When argutite (germania) (biaxial ε_∥ = +1.5%, (001) plane) is calculated with GGA-PBEsol, the shear modulus (Hill average) is 124.8 GPa, the Young's modulus (Hill average) is 309.6 GPa, the elastic constant C11 is 249.4 GPa, the elastic constant C12 is 130.0 GPa and the elastic constant C13 is 150.2 GPa. In the lab, unstrained GeO2 (P42/mnm) shows a C11 of 337.2 GPa (single crystal, ultrasonics) and a C13 of 187.4 GPa (single crystal, ultrasonics). In the lab, unstrained GeO2 (rutile structure, P42/mnm) shows a C12 of 188.2 GPa (298 K). In the lab, unstrained GeO2 (tetragonal, P42/mnm) shows a shear modulus of 150 GPa (isotropic average) and a Young's modulus of 378 GPa.

We ran PET-OMAD-S (machine-learned potential) on tetragonal ordered Hf0.5Zr0.5N (space group P4/mmm) and found that its shear modulus (Hill average) is 145.6 GPa, its Young's modulus (Hill average) is 366.9 GPa, its highest zone-centre vibration of the computed cell is 524.6 cm⁻¹, its energy of mixing from ZrN and HfN in the Fm-3m structure is -0.834 meV/atom, its Poisson's ratio (Hill average) is 0.260 and its longitudinal speed of sound in a polycrystal is 6.483 km/s.

We ran PET-OMAD-S (machine-learned potential) on HfTa2C3 (space group I4/mmm) and found that its shear modulus (Hill average) is 163.1 GPa, its Young's modulus (Hill average) is 410.0 GPa, its elastic constant C11 is 487.3 GPa, its elastic constant C12 is 246.6 GPa, its elastic constant C13 is 105.2 GPa and its elastic constant C33 is 639.1 GPa.

We ran MACE-MPA-0 (machine-learned potential) on hexagonal Mo3RuN4 (space group P-6m2) and found that its shear modulus (Hill average) is 139.2 GPa, its Young's modulus (Hill average) is 369.0 GPa, its elastic constant C11 is 518.3 GPa, its elastic constant C12 is 241.4 GPa, its elastic constant C13 is 230.9 GPa and its elastic constant C33 is 772.1 GPa.

When tetragonal Ga2InSb3 (space group I-4m2) is calculated with GGA-PBEsol, the shear modulus (Hill average) is 25.85 GPa, the Young's modulus (Hill average) is 65.79 GPa, the elastic constant C11 is 86.05 GPa, the elastic constant C12 is 21.88 GPa, the elastic constant C13 is 36.11 GPa and the elastic constant C33 is 73.19 GPa.

We ran PET-OMAD-S (machine-learned potential) on indium nitride (InN) and found that its shear modulus (Hill average) is 48.49 GPa, its Young's modulus (Hill average) is 129.3 GPa, its elastic constant C11 is 198.3 GPa, its elastic constant C12 is 102.5 GPa, its elastic constant C13 is 86.65 GPa and its elastic constant C33 is 214.1 GPa. Measurements on InN (P63mc) find a C12 of 104 GPa (wurtzite, 300 K). Measurements on InN (P63mc) find a C11 of 225 GPa (film, grazing-incidence inelastic x-ray scattering), a C13 of 108 GPa (film, grazing-incidence inelastic x-ray scattering) and a C33 of 265 GPa (film, grazing-incidence inelastic x-ray scattering).

When Hf2TiNbN4 (space group I-4m2) is calculated with SevenNet-l3i5 (machine-learned potential), the shear modulus (Hill average) is 103.7 GPa, the Young's modulus (Hill average) is 275.8 GPa, the elastic constant C11 is 473.8 GPa, the elastic constant C12 is 196.4 GPa, the elastic constant C13 is 150.6 GPa and the elastic constant C33 is 485.8 GPa.

When cubic GaB3P4 (space group P-43m) is calculated with PET-MAD-S 1.6 (machine-learned potential), the shear modulus (Hill average) is 111.8 GPa, the Young's modulus (Hill average) is 265.2 GPa, the highest zone-centre vibration of the computed cell is 720.7 cm⁻¹, the energy of mixing from BP and GaP in the F-43m structure is 207.3 meV/atom, the Poisson's ratio (Hill average) is 0.186 and the Vickers hardness (empirical estimate) is 16.89 GPa.

We ran GGA-PBEsol on cubic boron phosphide (-1.2% axial strain in the [111] direction) and found that its shear modulus (Hill average) is 165.4 GPa, its Young's modulus (Hill average) is 377.7 GPa, its energy relative to the unstrained cell is 2.194 meV/atom, its uniaxial stress, positive in tension is -5.054 GPa and its Poisson's ratio (Hill average) is 0.141. In the lab, unstrained BP (F-43m) shows a shear modulus of 157 GPa (polycrystal, derived from nanoindentation modulus and X-ray bulk modulus), a Young's modulus of 362 GPa (polycrystal, nanoindentation) and a Poisson's ratio of 0.19.

We ran PET-OMAD-S (machine-learned potential) on AlB2-type niobium diboride (space group P6/mmm) and found that its shear modulus (Hill average) is 184.1 GPa, its Young's modulus (Hill average) is 444.4 GPa, its elastic constant C11 is 523.3 GPa, its elastic constant C12 is 99.29 GPa, its elastic constant C13 is 175.4 GPa and its elastic constant C33 is 344.5 GPa. Experimentally, NbB2 (P6/mmm) has a Young's modulus of 630 GPa.

When monoclinic ordered CdTe0.5Se0.5 (space group Cm) is calculated with GGA-PBEsol, the shear modulus (Hill average) is 13.94 GPa, the Young's modulus (Hill average) is 37.96 GPa, the highest zone-centre vibration of the computed cell is 174.6 cm⁻¹, the energy of mixing from CdSe and CdTe in the P63mc structure is 14.01 meV/atom, the Poisson's ratio (Hill average) is 0.362 and the longitudinal speed of sound in a polycrystal is 3.344 km/s.

When RuVN2 (space group P-6m2) is calculated with MACE-MPA-0 (machine-learned potential), the shear modulus (Hill average) is 110.6 GPa, the Young's modulus (Hill average) is 298.4 GPa, the elastic constant C11 is 497.2 GPa, the elastic constant C12 is 271.2 GPa, the elastic constant C13 is 230.4 GPa and the elastic constant C33 is 511.1 GPa.

When cubic ordered Mg2Sn0.25Si0.75 (space group Pm-3m) is calculated with GGA-PBEsol, the shear modulus (Hill average) is 38.93 GPa, the Young's modulus (Hill average) is 93.83 GPa, the highest zone-centre vibration of the computed cell is 328.1 cm⁻¹, the energy of mixing from Mg2Si and Mg2Sn in the Fm-3m structure is 13.93 meV/atom, the Poisson's ratio (Hill average) is 0.205 and the longitudinal speed of sound in a polycrystal is 6.500 km/s.

We ran PET-OMAD-S (machine-learned potential) on rhombohedral ordered Na0.5Li0.5NbO3 (space group R3) and found that its shear modulus (Hill average) is 37.47 GPa, its Young's modulus (Hill average) is 97.22 GPa, its highest zone-centre vibration of the computed cell is 764.6 cm⁻¹, its energy of mixing from LiNbO3 and NaNbO3 in the R-3 structure is 9.637 meV/atom, its Poisson's ratio (Hill average) is 0.297 and its longitudinal speed of sound in a polycrystal is 5.476 km/s.

When tetragonal AgLaSb2 (space group P4/nmm) is calculated with GGA-PBEsol, the shear modulus (Hill average) is 35.67 GPa, the Young's modulus (Hill average) is 91.58 GPa, the elastic constant C11 is 120.8 GPa, the elastic constant C12 is 57.19 GPa, the elastic constant C13 is 53.36 GPa and the elastic constant C33 is 80.98 GPa.

When trigonal Al3PSb2 (space group P3m1) is calculated with PET-OMAD-S (machine-learned potential), the shear modulus (Hill average) is 29.40 GPa, the Young's modulus (Hill average) is 75.65 GPa, the elastic constant C11 is 102.1 GPa, the elastic constant C12 is 39.99 GPa, the elastic constant C13 is 32.64 GPa and the elastic constant C33 is 116.9 GPa.

We ran LDA on atokite (SnPd3) (in the Pd3Pb lattice) and found that its shear modulus (Hill average) is 57.46 GPa, its Young's modulus (Hill average) is 153.1 GPa, its elastic constant C11 is 212.1 GPa, its elastic constant C12 is 121.6 GPa, its elastic constant C44 is 67.45 GPa and its Poisson's ratio (Hill average) is 0.332.

We ran GGA-PBEsol on trigonal In2GaP3 (space group P3m1) and found that its shear modulus (Hill average) is 36.56 GPa, its Young's modulus (Hill average) is 93.55 GPa, its elastic constant C11 is 124.0 GPa, its elastic constant C12 is 44.91 GPa and its elastic constant C13 is 39.37 GPa.

When tetragonal ordered K0.25Na0.75MgSb (space group I4mm) is calculated with PET-OMAD-S (machine-learned potential), the shear modulus (Hill average) is 13.65 GPa, the Young's modulus (Hill average) is 34.76 GPa, the highest zone-centre vibration of the computed cell is 283.3 cm⁻¹, the energy of mixing from NaMgSb and KMgSb in the P4/nmm structure is 8.470 meV/atom, the Poisson's ratio (Hill average) is 0.273 and the longitudinal speed of sound in a polycrystal is 3.581 km/s.

We ran GGA-PBEsol on sodium chloride (NaCl) and found that its shear modulus (Hill average) is 15.63 GPa, its Young's modulus (Hill average) is 39.22 GPa, its elastic constant C11 is 56.95 GPa, its elastic constant C12 is 11.45 GPa and its elastic constant C44 is 12.12 GPa. In experiments on NaCl (Fm-3m), the shear modulus is 14.76 GPa (rock salt, 300 K, Hill average from single-crystal constants, ultrasonic pulse), the Young's modulus is 38 GPa (polycrystal, 298 K), the C11 is 48.7 GPa (single crystal, 300 K), the C12 is 12.4 GPa (single crystal, 298 K, adiabatic) and the C44 is 12.6 GPa (rocksalt, single crystal, adiabatic).

When tetragonal Zn2CdS2Se (space group I-4m2) is calculated with GGA-PBEsol, the shear modulus (Hill average) is 25.23 GPa, the Young's modulus (Hill average) is 67.39 GPa, the elastic constant C11 is 109.8 GPa, the elastic constant C12 is 35.73 GPa and the elastic constant C13 is 58.06 GPa.

We ran PET-OMAD-S (machine-learned potential) on cesium silver antimony chloride double perovskite (space group Fm-3m) and found that its shear modulus (Hill average) is 10.25 GPa, its Young's modulus (Hill average) is 27.58 GPa, its elastic constant C11 is 47.00 GPa, its elastic constant C12 is 20.94 GPa, its elastic constant C44 is 8.73 GPa and its Poisson's ratio (Hill average) is 0.345.

We ran GGA-PBEsol on NaCl-type calcium selenide (+3% axial strain in the [001] direction) and found that its shear modulus (Hill average) is 33.23 GPa, its Young's modulus (Hill average) is 80.85 GPa, its energy relative to the unstrained cell is 6.721 meV/atom, its uniaxial stress, positive in tension is 2.863 GPa and its Poisson's ratio (Hill average) is 0.217.

When rhombohedral ZnK4AsP (space group R3m) is calculated with PBE+D3, the shear modulus (Hill average) is 7.65 GPa, the Young's modulus (Hill average) is 20.06 GPa, the highest zone-centre vibration of the computed cell is 382.6 cm⁻¹, the energy of mixing from K4ZnP2 and K4ZnAs2 in the R-3m structure is 0.841 meV/atom, the Poisson's ratio (Hill average) is 0.311 and the longitudinal speed of sound in a polycrystal is 3.548 km/s.

We ran PET-OMAD-S (machine-learned potential) on tetragonal InB3P4 (space group I-42m) and found that its shear modulus (Hill average) is 83.87 GPa, its Young's modulus (Hill average) is 206.8 GPa, its elastic constant C11 is 217.7 GPa, its elastic constant C12 is 81.62 GPa, its elastic constant C13 is 87.90 GPa and its elastic constant C33 is 210.6 GPa.

When tetragonal W2Ta (space group I4/mmm) is calculated with PET-OMAD-S (machine-learned potential), the shear modulus (Hill average) is 94.72 GPa, the Young's modulus (Hill average) is 252.4 GPa, the Poisson's ratio (Hill average) is 0.332, the longitudinal speed of sound in a polycrystal is 4.497 km/s, the transverse speed of sound in a polycrystal is 2.254 km/s and the elastic Debye temperature is 296.9 K.

When monoclinic niobium diphosphide (NbP2) (space group C2/m) is calculated with PET-OMAD-S (machine-learned potential), the shear modulus (Hill average) is 89.01 GPa, the Young's modulus (Hill average) is 221.9 GPa, the highest zone-centre vibration of the computed cell is 396.4 cm⁻¹, the Poisson's ratio (Hill average) is 0.246, the longitudinal speed of sound in a polycrystal is 6.947 km/s and the transverse speed of sound in a polycrystal is 4.030 km/s.

We ran PET-OMAD-S (machine-learned potential) on K4H3F (space group Pm-3m) and found that its shear modulus (Hill average) is 11.72 GPa, its Young's modulus (Hill average) is 28.43 GPa, its highest zone-centre vibration of the computed cell is 682.0 cm⁻¹, its energy of mixing from KF and KH in the Fm-3m structure is 5.537 meV/atom, its Poisson's ratio (Hill average) is 0.213 and its longitudinal speed of sound in a polycrystal is 4.255 km/s.

We ran GGA-PBEsol on rhombohedral ordered In0.5Ga0.5N (space group R-3m) and found that its shear modulus (Hill average) is 95.40 GPa, its Young's modulus (Hill average) is 247.1 GPa, its elastic constant C11 is 335.6 GPa, its elastic constant C12 is 166.9 GPa and its elastic constant C13 is 97.73 GPa.

When B2AsSb (space group P-4m2) (+2.4% biaxial strain in the (001) plane) is calculated with GGA-PBEsol, the shear modulus (Hill average) is 97.22 GPa, the Young's modulus (Hill average) is 222.0 GPa, the elastic constant C11 is 231.7 GPa, the elastic constant C12 is 15.74 GPa and the elastic constant C13 is 58.76 GPa.

We ran PET-OMAD-S (machine-learned potential) on hexagonal VTa2N3 (space group P-6m2) and found that its shear modulus (Hill average) is 211.8 GPa, its Young's modulus (Hill average) is 519.0 GPa, its elastic constant C11 is 578.5 GPa, its elastic constant C12 is 168.1 GPa, its elastic constant C13 is 153.1 GPa and its elastic constant C33 is 743.1 GPa.

We ran GGA-PBEsol on CaPbSe2 (space group P4/mmm) and found that its shear modulus (Hill average) is 29.81 GPa, its Young's modulus (Hill average) is 75.41 GPa, its highest zone-centre vibration of the computed cell is 162.6 cm⁻¹, its Poisson's ratio (Hill average) is 0.265, its longitudinal speed of sound in a polycrystal is 3.872 km/s and its transverse speed of sound in a polycrystal is 2.190 km/s.